Calculated properties

Q: What does HSE06+D3(BJ) give for monoclinic ZrTe₂S₆ [C2/m, #12]?
A: The theoretical smallest direct gap is 1.357 eV.

Q: What does SevenNet-0 (machine-learned potential) give for tetragonal BaSrGa₂Al₂ [P4mm, #99]?
A: The lowest optical phonon at the zone centre (negative if imaginary) is 51.96 cm⁻¹.

Q: What does DFT (PBEsol) give for orthorhombic Ti₂TaSi₃ [Pmmm, #47]?
A: The theoretical band gap is 0.00 eV.

Q: What does PET-OMat-S (machine-learned potential) give for orthorhombic ordered In₀.₂Al₀.₈Sb [Imm2, #44]?
A: The lowest optical phonon at the zone centre (negative if imaginary) is 40.89 cm⁻¹, the mean lattice thermal conductivity at 300 K is 14.22 W/(m K) and the mean lattice thermal conductivity at 300 K with a single isotope of each element is 14.35 W/(m K).

Q: What does DFT (PBEsol) give for AlB2-type HfB2 [P6/mmm] (remark: doubtful)?
A: The resistivity from phonons at 300 K (in the basal plane) is 4.431 μΩ cm, the resistivity from phonons at 300 K (along c) is 5.504 μΩ cm and the electron-phonon coupling constant λ is 0.122.
Experimentally, it has a resistivity of 8.8 μΩ cm (hexagonal, 298 K) and a resistivity of 11 μΩ cm.

Q: What does rev-vdW-DF2 give for rhombohedral Ge₃Si₆C [R3m, #160]?
A: The theoretical band gap is 0.00 eV.

Task: estimate the HSE06 hybrid DFT result for monoclinic Cu₂Al₂SeS₃ [C2, #5].
Answer: mean distance from S to its 4 nearest neighbours 2.302 Å

Q: What does DSH give for orthorhombic CaTi₂O₅ [Pmmn, #59]?
A: The theoretical smallest direct gap is 6.462 eV.

Q: What does r2SCAN meta-GGA give for rhombohedral Ba₂NF [R3̄m, #166] (under an applied pressure of 2 GPa) (remark: doubtful)?
A: The mean electronic relative permittivity is 4.902 and the long-wavelength refractive index (mean over directions) is 2.214.

Q: What does DFT-LDA give for ZrTaMo3 [Fmm2]?
A: The density of states within about 0.4 eV of the Fermi level is 0.828 states/eV per atom.

Q: What does RS-DDH give for orthorhombic KNa₂P [Pmmn, #59]?
A: The theoretical smallest direct gap is 1.089 eV.

Q: What does DFT (PBEsol) give for rhombohedral Sr₂Au₃Ge [R3̄m, #166] (biaxial ε_∥ = +0.75%, (0001) plane)?
A: The density of states within about 0.2 eV of the Fermi level is 0.403 states/eV per atom, the energy relative to the unstrained cell is 1.118 meV/atom and the mean in-plane stress, positive in tension is 0.943 GPa.

Q: What does r2SCAN0 give for SnS2 [Ibam]?
A: The theoretical band gap is 4.01 eV.
In experiments on SnS2 (CdI2 type, P-3m1), the band gap is 2.21 eV (indirect, optical absorption).

Task: estimate the AM05 result for tetragonal LaSc₄ [I4/mmm, #139] (under uniaxial strain of +1.2% in the [001] direction).
Answer: theoretical band gap 0.00 eV

Q: What does DSH give for cubic RbBH₄ [F4̄3m, #216]?
A: The theoretical smallest direct gap is 9.969 eV.

Task: estimate the PET-MAD-S 1.6+D3(BJ) (machine-learned potential) result for monoclinic BaZnH₂O₂At₂ [Cm, #8].
Answer: lowest optical phonon at the zone centre (negative if imaginary) -64.53 cm⁻¹

Task: estimate the r2SCAN+SOC result for PbRuTeO6 [P312].
Answer: theoretical band gap 0.30 eV

Task: estimate the EAM (force field) result for L12-ordered Au₃Cu.
Answer: volume 15.3 Å³/atom
Experimentally, it has a volume of 15.76 Å³/atom (diffraction).

Q: What does DFT (PBEsol) give for rhombohedral Ca₂AuO₂I [R3̄m, #166]?
A: The lowest optical phonon at the zone centre (negative if imaginary) is 57.19 cm⁻¹, the mean electronic relative permittivity is 4.779, the mean lattice thermal conductivity at 300 K is 4.320 W/(m K), the lattice thermal conductivity across the c axis at 300 K is 5.074 W/(m K), the lattice thermal conductivity along the c axis at 300 K is 2.810 W/(m K) and the mean lattice thermal conductivity at 300 K with a single isotope of each element is 4.349 W/(m K).

Task: estimate the rVV10 result for trigonal Bi₄P₂Se₃ [P3̄m1, #164].
Answer: shear modulus (Hill average) 28.73 GPa, Young's modulus (Hill average) 71.04 GPa, elastic constant C11 99.66 GPa, elastic constant C12 25.28 GPa, elastic constant C13 27.63 GPa and elastic constant C33 56.76 GPa

Q: What does DFT (PBEsol) give for AgBC4PN3 [R3m]?
A: The static dielectric constant is 3.3.

Task: estimate the DFT (PBEsol) result for TbRu2B2 [I4/mmm] (-1.5% uniaxial strain along [110]) (remark: without LO-TO splitting).
Answer: highest zone-center phonon frequency 564 cm-1

Q: What does DFT (PBEsol) give for NiAs-type ScTe [P63/mmc]?
A: The elastic Debye temperature is 282.6 K.

Q: What does SevenNet-l3i5 (machine-learned potential) give for CaMn2As2 [P-3m1] (+2% biaxial strain in the (0001) plane) (remark: not the ground state)?
A: The energy relative to the unstrained cell is 4.754 meV/atom and the mean in-plane stress, positive in tension is 1.832 GPa.